Computed values

* lanthanum cadmium molybdenum oxide La₂CdMoO₆ (space group R-3, no. 148), under biaxial strain of -2% in the (0001) plane: PBEsol strain along the (0001) plane normal 2.285 %
* trigonal gallium aluminum nitride (GaAlN$_2$) (space group P3m1), +0.5% biaxial strain in the (0001) plane: r2SCAN hole effective mass (harmonic mean over directions) 1.002 m₀
* monoclinic sodium nickelate (NaNiO$_2$) (space group P2$_1$/c): PBEsol largest local magnetic moment (spin contribution) 0.705 μ_B [experimental value: NaNiO2 (monoclinic Jahn-Teller distorted layered structure, C2/m): ordered moment = 1 μB (powder, for Ni, neutron diffraction)]
* orthorhombic strontium bismuth tantalum oxide (Sr$_2$BiTaO$_6$) (space group Pmm2), on the lattice of Ca2BiTaO6: r2SCAN+rVV10 calculated bandgap energy 1.84 eV